Calculated properties

crystal  symmetry  case  method  remark  result  measured
MnIn  P6/mmm  -  PBEsol+SOC  -  theoretical band gap 0.00 eV  -
HfPd  P4/nmm  -  HISS  without LO-TO splitting  highest zone-center phonon frequency 162 cm⁻¹  -
MgCdHg2Te4  P3m1  -  PBEsol  without LO-TO splitting  highest zone-center phonon frequency 251 cm⁻¹  -
Br2ICl  C2/m  under biaxial strain of -1.5% in the (001) plane  HSE06+D3  -  volume 36.4 Å³ per atom  -
D022 TaPd3  -  -  revTPSS  -  volume 15.0 Å³ per atom  volume 15.01 Å³/atom (diffraction)
TiNb2Al9  Fmmm  -  HSE06  -  formation energy -0.49 eV per atom  -
ordered Hg0.5Zn0.5Se  P3m1  constrained to the HgZnS2 lattice  PBEsol  without LO-TO splitting  highest zone-center phonon frequency 273 cm⁻¹  -
CaSn3Se4  Cmmm  -  r²SCAN  -  lattice constant a 8.528 Å; lattice constant b 12.04 Å; lattice constant c 4.248 Å; density 5.423 g/cm³; mean distance to the nearest neighbour 2.994 Å  -
Sr2Bi2S5  C2/m  -  r2SCAN+D3(BJ)-ATM  -  mean electron effective mass 0.41 electron masses  -
NbMoW2  P4/mmm  -  r²SCAN  -  lattice constant a 4.513 Å; lattice constant c 3.193 Å; density 14.21 g/cm³; mean distance to the nearest neighbour 2.764 Å; mean distance from W to its 8 nearest neighbours 2.764 Å; mean distance from Mo to its 8 nearest neighbours 2.764 Å  -
NbMo2Cu  Ama2  -  vdW-DF-cx  -  theoretical band gap 0.00 eV  -
LaScS2  R3m  constrained to the LaYS2 lattice  AM05  -  density of states within about 0.2 eV of the Fermi level 0.369 states/eV per atom  -